DFT results

r²SCAN+rVV10 predicts that CsCl-type LaIn (Pm-3m) has a V/N of 30.6 A^3/atom. r²SCAN+D3(BJ)-ATM gives Zr$_{3}$S$_{2}$Se$_{4}$ (C2/m) a V/N of 25.0 A^3/atom. DFT (r2SCAN) predicts that wurtzite CdSe (P6$_{3}$mc) (+3% [0001] uniaxial strain) has a V/N of 29.3 A^3/atom. Experimentally, unstrained CdSe (P63mc) has a volume of 28.05 Å³/atom (diffraction). GFN1-xTB (tight binding) predicts that Al$_{4}$AsP$_{3}$ (P$\bar{4}$3m) ((111) in-plane biaxial strain of +0.75%) has a V/N of 21.7 A^3/atom. PBE+D3(BJ) predicts that PbHgSe2 (P-6m2) has a V/N of 33.7 A^3/atom. MACE-MPA-0 (machine-learned potential) predicts that In$_{3}$AlO$_{6}$ (R3) ((0001) in-plane biaxial strain of -2.4%) has a V/N of 11.6 A^3/atom. MACE-MPA-0 (machine-learned potential) predicts that Sr$_{2}$HfSnO$_{6}$ (P4/mmm) has a V/N of 14.0 A^3/atom. AM05 gives InNbO4 (P-4m2) a V/N of 11.2 A^3/atom. In experiments on InNbO4 (P2/c), the volume is 11.96 Å³/atom (diffraction). MACE-MPA-0 (machine-learned potential) predicts that NbMoSi$_{4}$ (Cmme) has a V/N of 14.0 A^3/atom. DFT (LDA) gives AlB2-type VB$_{2}$ (P6/mmm) a V/N of 7.5 A^3/atom. Measurements on it find a volume of 7.82 Å³/atom (diffraction). DFT (PBEsol) gives Ti$_{3}$NiSi$_{4}$ (Pm) a V/N of 13.7 A^3/atom. PET-OMat-S (machine-learned potential) predicts that TiNbO$_{4}$ (Cmmm) (+3% [001] uniaxial strain) has a V/N of 11.6 A^3/atom. DFT (PBEsol) predicts that Ge$_{5}$SSe$_{2}$Te$_{2}$ (Cm) ((001) in-plane biaxial strain of -4.5%) has a V/N of 22.2 A^3/atom. DFT (PBE) predicts that Ga$_{4}$C (R$\bar{3}$m) ((0001) in-plane biaxial strain of -0.5%) has a V/N of 19.7 A^3/atom. PBE+D3(BJ) predicts that Mo$_{4}$Se$_{3}$S$_{5}$ (Cm) ((100) in-plane biaxial strain of -3.6%) has a V/N of 17.2 A^3/atom. PET-OMat-S (machine-learned potential) predicts that Mg$_{14}$SnSb (Amm2) has a V/N of 23.1 A^3/atom. PET-OMAD-S (machine-learned potential) gives HfNbTi$_{2}$Si$_{4}$ (Pmmm) (under 2.5 GPa) a V/N of 15.1 A^3/atom. LAK predicts that SrSc$_{2}$TiO$_{6}$ (R32) has a V/N of 13.0 A^3/atom. PET-OMat-S (machine-learned potential) gives W$_{3}$Mo$_{2}$ (C2/m) ((001) in-plane biaxial strain of +1.6%) a V/N of 16.3 A^3/atom. PET-OMAD-S (machine-learned potential) predicts that rock-salt YS (Fm-3m) has a V/N of 20.3 A^3/atom. In the lab, YS (Fm-3m) shows a volume of 20.65 Å³/atom (diffraction). DFT (PBE) gives SrNi$_{2}$As$_{2}$ (I4/mmm) ((001) in-plane biaxial strain of +1%) a V/N of 18.3 A^3/atom. vdW-DF gives AlB5P6 (Amm2) (remark: doubtful: it relaxed to a cell whose proportions differ from the given one's by over 8%) a V/N of 18.8 A^3/atom. DFT (PBEsol) predicts that InBi (Immm) (-0.5% uniaxial strain along [100]) has a V/N of 28.9 A^3/atom. Measurements on unstrained InBi (P4/nmm) find a volume of 29.88 Å³/atom (diffraction). DFT (PBE) predicts that MnRh (Pm-3m) has a V/N of 13.9 A^3/atom. Measurements on it find a volume of 14.10 Å³/atom (diffraction). DFT (PBEsol) gives Li$_{2}$CuN (P3m1) (+4.5% [11$\bar{2}$0] uniaxial strain) a V/N of 11.0 A^3/atom. rev-vdW-DF2 gives WO$_{2}$Cl$_{2}$ (Pmc2$_{1}$) (-1% [100] uniaxial strain) a V/N of 23.5 A^3/atom. PET-OMat-S (machine-learned potential) gives MnPtSb (P4$_{2}$/mmc) a V/N of 20.6 A^3/atom. When MnPtSb (F-43m) is measured, the volume is 19.96 Å³/atom (diffraction). PET-MAD-S 1.6 (machine-learned potential) gives Mg$_{2}$Cd$_{2}$SeTe$_{3}$ (Amm2) (+2% [001] uniaxial strain) a V/N of 32.7 A^3/atom. DFT (r2SCAN) gives tetragonal K$_{2}$SnCl$_{6}$ (P4/mnc) (-1.5% [001] uniaxial strain) a V/N of 27.8 A^3/atom. Experiment gives unstrained K2SnCl6 (P4/mnc) a volume of 27.61 Å³/atom (diffraction). DFT (PBEsol) gives Ru$_{2}$GeSi (P2$_{1}$) ((001) in-plane biaxial strain of -1%) a V/N of 13.4 A^3/atom. PET-OMat-S (machine-learned potential) gives ZrTi3Si2Ge2 (Pmm2) a V/N of 16.4 A^3/atom. MACE-MPA-0 (machine-learned potential) predicts that Al$_{3}$NSb$_{2}$ (P3m1) (remark: doubtful: it relaxed to a cell whose proportions differ from the given one's by over 8%) has a V/N of 21.7 A^3/atom.